Simulation summary

Compound  Symmetry  Functional  Result  experiment
matlockite (lead fluorochloride)  -  r²SCANh  calculated minimum vertical gap between the valence and conduction bands 4.56 eV; crystallographic density D$_x$ 7.12 g/cm3; E$_{hull}$ (compound itself excluded from the hull) -42 meV per atom  optical gap 4.59 eV (single crystal, transmission edge), density 7.05 g/cm³ (tetragonal, 298 K)
Rb2CuFeCl6  I4/mmm  DFT-HSE06  calculated minimum vertical gap between the valence and conduction bands 1.76 eV; crystallographic density D$_x$ 3.30 g/cm3  -
Na5V3O8  F222  DFT-r2SCAN  calculated minimum vertical gap between the valence and conduction bands 0.18 eV  -
monoclinic sodium beryllium fluoroborate (NaBe$_2$(BO$_3$)F$_2$)  C2  DFT-HSE06  calculated minimum vertical gap between the valence and conduction bands 8.15 eV  -
monoclinic Si$_2$O$_2$NF  Cc  optB86b-vdW  calculated minimum vertical gap between the valence and conduction bands 5.29 eV  -
monoclinic Gd$_2$(CN$_2$)$_3$  C2/m  r²SCAN+rVV10  calculated minimum vertical gap between the valence and conduction bands 2.92 eV  -
orthorhombic CsThI$_2$Cl$_3$  Imma  DFT-HSE06  calculated minimum vertical gap between the valence and conduction bands 4.19 eV  -
MgPtS2  C2/m  DFT-HSE06  calculated minimum vertical gap between the valence and conduction bands 2.42 eV  -
Tl2MgSnTe4  I-42m  DFT-HSE06  calculated minimum vertical gap between the valence and conduction bands 0.99 eV  -
monoclinic Li$_2$NiO$_3$  C2/m  DFT-HSE06  calculated minimum vertical gap between the valence and conduction bands 3.19 eV  -
monoclinic NaGa$_2$H$_7$  C2  DFT-r2SCAN  calculated minimum vertical gap between the valence and conduction bands 5.16 eV  -
LiVO2  P63/mmc  DFT-r2SCAN  calculated minimum vertical gap between the valence and conduction bands 1.39 eV  -